When ordered Sc₀.₂₅In₀.₂₅Al₀.₅N in P2/m, no. 10 (biaxial ε_∥ = +2%, (001) plane) is calculated with M06, the calculated smallest direct gap is 3.712 eV.
We ran DFT-r2SCAN on BeAg2SnS4 in I-4 and found that its electron effective mass is 0.21 electron masses.
When double perovskite strontium aluminum tantalate in Fm3̄m, no. 225 (biaxial ε_∥ = +3%, (110) plane) is calculated with DFT-PBEsol, the volume is 12.2 Å³ per atom.
When CaMnF₆ (calcium manganese fluoride) in R3̄, no. 148 (-4.5% uniaxial deformation along [0001], cell otherwise fixed) is calculated with SevenNet-l3i5 (machine-learned potential), the lowest optical phonon at the zone centre (negative if imaginary) is 49.04 cm⁻¹.
We ran DFT-HSE06 on Cs4Sn3PbSb4 in P3m1 (-0.8% biaxial strain in the (10-10) plane) and found that its volume is 41.6 Å³ per atom.
We ran DFT (LDA) on CaAuCuSi2 in I-4m2 (on the lattice of CaNiCuSi2) and found that its density of states within about 0.2 eV of the Fermi level is 0.259 states/eV per atom.
When Ga₅N₂PAs₂ in Cm, no. 8 is calculated with DFT-HSE06, the calculated smallest direct gap is 0.848 eV.
We ran DFT-PBEsol on copper aluminum oxide in I4̄2d, no. 122 and found that its volume is 10.8 Å³ per atom. Measurements on CuAlO2 (R-3m) find a volume of 10.04 Å³/atom (diffraction).
When NaZn₂AlTe₄ (sodium zinc aluminum telluride) in I4̄2m, no. 121 is calculated with DFT-HSE06, the elastic Debye temperature is 184.8 K.
When orthorhombic tungsten trioxide in Pbcn, no. 60 (under an applied pressure of 9 GPa) is calculated with DFT-HSE06, the volume is 12.1 Å³ per atom. Experiment gives WO3 (P21/c) at ambient pressure a volume of 13.22 Å³/atom (diffraction).
We ran SevenNet-0 (machine-learned potential) on YZr₂N₃ (yttrium zirconium nitride) in I4/mmm, no. 139 (biaxial ε_∥ = -0.5%, (001) plane) and found that its energy relative to the unstrained cell is 0.990 meV/atom and its mean in-plane stress, positive in tension is -2.446 GPa.
When intermetallic BaZnAuGa₂ in Imm2, no. 44 (cell parameters taken from BaMgAuGa₂) is calculated with DFT-r2SCAN, the mean distance to the nearest neighbour is 2.846 Å and the mean distance from the Zn site to its 4 nearest neighbours is 2.690 Å.
We ran DFT-r2SCAN on tungsten diarsenide in P6₄22, no. 181 and found that its volume is 16.2 Å³ per atom.
When BaMgAsH in P4/nmm, no. 129 is calculated with DFT-HSE06, the bulk modulus is 38 GPa.
We ran DFT-PBEsol on NbSi₄C₅ in I4̄, no. 82 and found that its elastic constant C33 is 314.7 GPa, its elastic constant C44 is 131.5 GPa, its Poisson's ratio (Hill average) is 0.297, its longitudinal speed of sound in a polycrystal is 9.226 km/s, its transverse speed of sound in a polycrystal is 4.960 km/s and its elastic Debye temperature is 739.8 K.
We ran MACE-MPA-0 (machine-learned potential) on ZrNi₂P₂ (zirconium nickel phosphide) in I4/mmm, no. 139 and found that its volume is 13.1 Å³ per atom.
When Ge₄Si₃C in Pm, no. 6 (biaxial ε_∥ = -1.2%, (100) plane) is calculated with DFT-r2SCAN, the lowest optical phonon at the zone centre (negative if imaginary) is 61.77 cm⁻¹.
When Sc₂Te (scandium telluride) in I4/mmm, no. 139 (biaxial ε_∥ = +3%, (001) plane) is calculated with DFT-HSE06, the lowest optical phonon at the zone centre (negative if imaginary) is 85.87 cm⁻¹.
When LuMn2Sb2 in P-3m1 is calculated with DFT-HSE06, the magnetic moment is 0.00 μB per atom.
We ran DFT (LDA) on CuZn₃Te₄ (copper zinc telluride) in P4̄3m, no. 215 and found that its density of states within about 0.4 eV of the Fermi level is 0.420 states/eV per atom.
When Sr3CaNi4C4 in I-42m is calculated with revTPSS (remark: doubtful: it includes the strain energy of another functional's geometry), the formation energy is 0.14 eV per atom.
When ZnC₄H₄S₄ in C2, no. 5 is calculated with PET-MAD-S 1.6 (machine-learned potential), the formation energy is -0.10 eV per atom.
We ran Stillinger-Weber (force field) on ordered Hg₀.₅Zn₀.₅Se in R3m, no. 160 and found that its volume is 25.3 Å³ per atom.
We ran GFN1-xTB (tight binding) on WTiZrSnS₈ in P1̄, no. 2 and found that its volume is 19.9 Å³ per atom.